Computed values

Compound & Symmetry & Case & Theory & Result & experimental value \\
\hline
Rb2ZrAs2 & Ibam & - & r2SCAN meta-GGA & density 3.68 g/cc; energy relative to competing phases -22 meV/atom; cohesive energy 3.45 eV per atom & - \\
LiMgTi$_2$TaC$_2$O$_3$ & P2$_1$/m & - & r2SCAN meta-GGA & ΔE$_f$ -2.06 eV per atom & - \\
Ga3Al6Sb5As4 & Imm2 & - & r²SCAN+rVV10 & mean atomic volume 25.9 Å³ per atom & - \\
Hf3Se4 & P63/m & (12-31) surface & r2SCAN meta-GGA & work function φ 4.16 eV & - \\
Y$_3$SnB & Pm$\bar{3}$m & without spin polarization & r2SCAN meta-GGA & mean atomic volume 25.3 Å³ per atom & - \\
LiCu2Zn2Al7 & P4/mmm & (001) surface & r2SCAN meta-GGA & γ$_{surf}$ 0.99 J/m² & - \\
CaGeTe$_2$ & R$\bar{3}$m & - & HSE06, on the structure from r²SCAN+rVV10 & high-frequency dielectric constant (HSE06) 11.49 & - \\
Sr$_2$PrY$_2$As$_4$Br & R$\bar{3}$m & temperature: 300, mass of: Sr, mass: 40.0 & Boltzmann equation in r²SCAN+rVV10, with Sr's mass set to 40 & Tr(κ$_{ph}$)/3 at T = 300 K from the phonon Boltzmann equation at the r2SCAN level, with one atomic species assigned a different mass 4.29 W m⁻¹ K⁻¹; largest eigenvalue of κ$_{lat}$ (r2SCAN, phonon BTE, T = 300 K, one element's mass altered) 5.34 W m⁻¹ K⁻¹; smallest principal component of the lattice thermal conductivity tensor at 300 K from the Boltzmann transport equation with r²SCAN and a modified mass for one element 2.18 W m⁻¹ K⁻¹; κ$_L$,max/κ$_L$,min at 300 K (r²SCAN, BTE, mass of one element modified) 2.45; orientationally averaged lattice thermal conductivity κ$_l$ at 300 K with monoisotopic elements and mass substitution on one species (Peierls–Boltzmann equation, r2SCAN) 4.31 W m⁻¹ K⁻¹; mean relative phonon linewidth at 300 K (BTE, r2SCAN, one element's mass changed) 0.92 % & - \\
Tl$_2$PdAs$_2$Se$_5$ & C2/c & - & r²SCAN+rVV10 & mean atomic volume 27.7 Å³ per atom & - \\
MgBe$_3$Se$_4$ & P$\bar{4}$3m & - & r²SCAN+rVV10 & density 3.97 g/cc; energy relative to competing phases 82 meV/atom; cohesive energy 4.03 eV per atom & - \\
Ga$_7$N$_6$ & R3m & - & r2SCAN meta-GGA & mean atomic volume 12.0 Å³ per atom & - \\
Ca$_3$Mo$_2$O$_7$ & Cc & - & r²SCAN+U & density 4.62 g/cc; energy relative to competing phases 10 meV/atom & - \\
Sr2LaGeN & Pnma & - & r2SCAN meta-GGA & mean atomic volume 26.3 Å³ per atom & - \\
Y$_2$O$_2$Te & I4/mmm & - & r2SCAN meta-GGA & density 5.84 g/cc; energy relative to competing phases -108 meV/atom; cohesive energy 6.49 eV per atom & - \\
KSbSeS & Cc & - & HSE06 hybrid DFT & calculated smallest direct gap 1.92 eV; calculated E$_g$ (with SOC) 1.86 eV & - \\
TiO$_2$ & Pn$\bar{3}$m & - & r²SCAN+rVV10 & mean atomic volume 12.4 Å³ per atom & TiO2 (P42/mnm): volume = 10.41 Å³/atom (diffraction) \\